In the lab, NaFeO2 (Pna21) shows a volume of 13.60 Å³/atom (diffraction).
Task: estimate the PET-OMat-S (machine-learned potential) result for NaFeO₂ (C2/m).
Answer: volume 11.0 Å3/atom

Q: What does Stillinger-Weber (force field) give for CdZn2Te3 (Cm) (Cm order with 44% unlike pairs)?
A: The volume is 30.1 Å3/atom.

Task: estimate the PET-OMat-S+D3(BJ) (machine-learned potential) result for GaBNAs (P6̄m2).
Answer: volume 17.4 Å3/atom

Task: estimate the r²SCAN result for GeV₄C₄Sn (P3m1).
Answer: volume 13.5 Å3/atom

Q: What does r²SCAN give for Pb₂ZrTaO₆ (P4/mmm) (at 4 GPa)?
A: The volume is 13.6 Å3/atom.

Task: estimate the GGA-PBEsol result for Lu₄ScGaAl₂O₁₂ (R3) (+1.2% uniaxial strain along [1-100]).
Answer: volume 11.5 Å3/atom

Q: What does SevenNet-l3i5 (machine-learned potential) give for ordered InAs₀.₅P₀.₅ (P4̄m2)?
A: The volume is 28.0 Å3/atom.

Task: estimate the SevenNet-l3i5 (machine-learned potential) result for ordered Mg₀.₆Zn₀.₄O (I4/mmm).
Answer: volume 9.9 Å3/atom

Task: estimate the SevenNet-l3i5 (machine-learned potential) result for HfZr₃Ti₂N₆ (P3̄m1) (+1% uniaxial strain along [11-20]).
Answer: volume 11.3 Å3/atom

Task: estimate the PET-OMAD-S (machine-learned potential) result for TaNb₂C₃ (P6̄m2).
Answer: volume 11.3 Å3/atom

Q: What does GGA-PBEsol give for WMoP2As2 (Cm) (+2% uniaxial strain along [001])?
A: The volume is 15.7 Å3/atom.

Task: estimate the GGA-PBEsol result for AgGa₄ (Ccce).
Answer: volume 18.3 Å3/atom

Task: estimate the GGA-PBEsol result for La₂YAlO₆ (Fm3̄m).
Answer: volume 12.8 Å3/atom

Q: What does r²SCAN+SOC give for MoSiC₂ (P3m1) (+2% biaxial strain in the (10-10) plane)?
A: The volume is 11.9 Å3/atom.

Q: What does GGA-PBEsol give for SbO₂F (P4₂/mmc)?
A: The volume is 14.8 Å3/atom.

Q: What does LAK give for Pb₂SnTiO₆ (P4mm) (at 3 GPa)?
A: The volume is 13.2 Å3/atom.